Formula  Symmetry  System  Functional  Remark  Result  expt.
MgRh2  Fd-3m  Pb substituting for Mg, 12.5% Pb  HSE06 hybrid DFT  -  density of states within about 0.4 eV of the Fermi level 0.622 states/eV per atom  -
rhombohedral PtFe3  R-3m, no. 166  -  r2SCAN meta-GGA  -  density of states within about 0.4 eV of the Fermi level 0.579 states/eV per atom; spin polarisation near the Fermi level -50.56 %; largest spin moment on one atom 3.025 μB  PtFe3 (Pm-3m): ordered moment 2.7 μB (for Fe)
chalcopyrite CdGeP2  I-42d  V substituting for Cd, 25% V  DFT-LDA  -  computed gap between filled and empty levels 0.000 eV  -
tetragonal Rh2YB2C  I4/mmm, no. 139  (100) surface, thickness t = 5.6 Å  SCAN+rVV10  doubtful: it includes the strain energy of another functional's geometry  surface energy 2.35 J/m2  -
Y2NiN2  I4/mmm  -  DFT (PBEsol)  -  elastic constant C33 351.8 GPa; elastic constant C44 63.07 GPa; Poisson's ratio (Hill average) 0.254; longitudinal speed of sound in a polycrystal 6.631 km/s; transverse speed of sound in a polycrystal 3.807 km/s; elastic Debye temperature 523.3 K  -
tetragonal Cu2Pt9Ta  P4/mmm, no. 123  neutral antisite tantalum on the copper sublattice, 24 atoms/cell  DFT (PBEsol)  -  density of states within about 0.4 eV of the Fermi level 0.718 states/eV per atom  -
A15 Mo3Pt  Pm-3n  -  r2SCAN meta-GGA  -  computed band gap 0.00 eV  band gap 0 eV (A15, a metal, no gap)
rhombohedral Ti3Ta2C5  R-3m, no. 166  -  r2SCAN+SOC  -  density of states within about 0.4 eV of the Fermi level 0.251 states/eV per atom  -
trigonal ordered Na0.5Li0.5BeP  P-3m1, no. 164  (11-20) surface, thickness t = 5.5 Å  DFT-LDA  -  electron affinity 3.60 eV  -
orthorhombic SnPdCu2  Pmn21, no. 31  neutral antisite palladium on the tin sublattice, 32-atom cell, chemical potentials of the pure elements  BEEF-vdW  doubtful: it includes the strain energy of another functional's geometry  defect formation energy -0.07 eV  -
MgGeP2  I-42d  V substituting for Mg, 1 in 8  PET-OMat-S+D3(BJ) (machine-learned potential)  -  substitution energy 1.67 eV  -
cubic PdTi6Sb  Pm-3, no. 200  -  PBEsol+DMFT  -  largest lasting moment of a d shell in the paramagnet 0.182 μB; largest instantaneous moment of a d shell 1.678 μB  -
rhombohedral AlB3As4  R3m, no. 160  tellurium on the arsenic site (site 4 of 4), sublattice concentration 1/16  DFT (PBEsol)  -  substitution energy 1.76 eV  -
PtLaI  -  two-dimensional (2D) nanosheet  MGGAC  -  ionization energy 5.37 eV  -
hexagonal GaCuZr  P-6m2, no. 187  neutral antisite gallium on the zirconium sublattice (site 2 of 2), 36 atoms/cell  DFT (PBEsol)  -  density of states within about 0.4 eV of the Fermi level 0.502 states/eV per atom  -
orthorhombic ordered In0.5Ga0.5P0.5Sb0.5  Pmm2, no. 25  (100) surface, thickness t = 14.7 Å  HSE06 hybrid DFT  -  ionization energy 4.80 eV  -
monoclinic YHSe2  P21/m, no. 11  two-dimensional (2D) nanosheet, number of layers: 2  r2SCAN+D3(BJ)  -  computed smallest direct gap 2.478 eV  -
orthorhombic Co9WNbTa  Amm2, no. 38  neutral antisite tantalum on the cobalt sublattice (next to 8 Co, 2 Nb, 1 Ta and 1 W), 24 atoms/cell  r2SCAN meta-GGA  -  mean outward shift of the defect site's first shell of neighbours 0.071 Å; largest shift of a host atom 0.160 Å  -
orthorhombic Ga3Pt4Sr2Si  C222, no. 21  -  DFT (PBEsol)  -  density of states within about 0.4 eV of the Fermi level 0.447 states/eV per atom  -
hexagonal ordered Hf0.5Zr0.5Sb0.5As0.5  P63mc, no. 186  neutral antimony monovacancy, 32-atom cell, chemical potentials of the pure elements  BEEF-vdW  doubtful: it includes the strain energy of another functional's geometry  defect formation energy 3.51 eV  -
triclinic Al7Ni2Co5  P-1, no. 2  neutral antisite aluminum on the cobalt sublattice (site 1 of 3), 28 atoms/cell  r2SCAN meta-GGA  doubtful: the result may have an error that comes from the set-up or the analysis  mean outward shift of the defect site's first shell of neighbours 0.036 Å  -
orthorhombic ScSe5  Cmcm, no. 63  two-dimensional (2D) nanosheet, 1-layer-thick film  rVV10  doubtful  work function 5.71 eV  -
Rb2KRhF6  Fm-3m  Tl substituting for K, 1 in 4  HSE06 hybrid DFT  -  substitution energy 2.60 eV  -
tetragonal CaFAt  P4/nmm, no. 129  two-dimensional (2D) nanosheet, 1-layer-thick film  r2SCAN+D4  -  cleavage energy 0.17 J/m2  -